Calculated properties

| compound | space group | case | functional | result | experiment |
|---|---|---|---|---|---|
| Re2 Ta1 V1 | Fm-3m | - | the RPA on the rivals' mixture (on r2SCAN's orbitals) | energy relative to the competing phase assemblage in the random-phase approximation 72 meV per atom | - |
| Pb3O4 | Pbam | - | r²SCAN | volume per atom 17.0 A^3/atom | Pb3O4 (P42/mbc): volume 18.20 Å³/atom (293 K, diffraction) |
| Co2 Mn7 N9 | C2/m | - | r²SCAN | maximum magnetic moment on an individual atom 3.23 μ_B; saturation magnetization 0.00 T; unsigned degree of spin polarisation at E_F 0.00 %; magnetic energy difference ΔE = E_other − E_FM (lowest-energy other order) -90 meV per magnetic atom | - |
| Al1 C1 N1 Si1 | P3m1 | - | HSE | formation energy from the elements -0.86 eV atom⁻¹ | - |
| In11 N12 Y1(010) | Cmc2_1 | - | r2SCAN+rVV10 | valence band maximum below the vacuum level 4.91 eV | - |
| Au1 In1 Mg2 | P4/mmm | - | r²SCAN | bulk modulus B 60 GPa | - |
| Er1 I1 O1 | P4/nmm | - | r2SCAN+rVV10 | modulus of rigidity 27 GPa; Young's modulus 66 GPa | - |
| Al1 Ni1 Si1 | Ima2 | - | r²SCAN | ρ 4.91 g/cm³; decomposition energy ΔE_d (compound minus competing phases) 173 meV per atom; cohesive energy E_c 4.66 eV atom⁻¹; density of states at the Fermi energy 0.32 per eV per atom | - |
| ordered Ga0.5Al0.5N | P3m1 | - | HSE | calculated bandgap 4.25 eV | - |
| O1 Sb2 Se2 | C2/m | - | r2SCAN+rVV10 | ρ 5.77 g/cm³; decomposition energy ΔE_d (compound minus competing phases) 6 meV per atom; cohesive energy E_c 3.42 eV atom⁻¹ | - |
| Ti2Nb3Co4CuGe5 | I-4m2 | temperature: 300 | HSE | largest principal value of the lattice thermal conductivity tensor at 300 K (HSE06, phonon BTE) 22.67 W m⁻¹ K⁻¹; average lattice thermal conductivity without isotope scattering at 300 K from the Boltzmann transport equation using HSE06 20.80 W m⁻¹ K⁻¹; four-phonon scattering fraction for heat-carrying phonons at 300 K (BTE, HSE06) 3.4 %; cutoff MFP giving half of the total lattice thermal conductivity at 300 K by the BTE with the HSE06 hybrid functional 51.1 nm; 300 K lattice thermal conductivity (LTC) along a from the Peierls–Boltzmann equation using HSE06 22.67 W m⁻¹ K⁻¹; BTE-calculated LTC along the b axis at 300 K using HSE06 22.67 W m⁻¹ K⁻¹ | - |
| Cu3 Ni1 O6 Pd2 | Pmmm | - | r²SCAN | maximum magnetic moment on an individual atom 0.50 μ_B; saturation magnetization 0.00 T; magnetic energy difference ΔE = E_other − E_FM (lowest-energy other order) -38 meV per magnetic atom | - |
| Sc4 Zr5(01-15) | R-3m | - | r²SCAN | surface energy γ 1.55 J m⁻² | - |
| FeNi2Pt | P42/mmc | (111) surface | r²SCAN | surface energy γ 2.22 J m⁻² | - |
| CoAl5Te3O18 | P42nm | (102) surface, no spin | r²SCAN | surface energy γ 1.72 J m⁻² | - |
| Br2 Pd1 | P2_1/c | - | r²SCAN | bulk modulus B 12 GPa | - |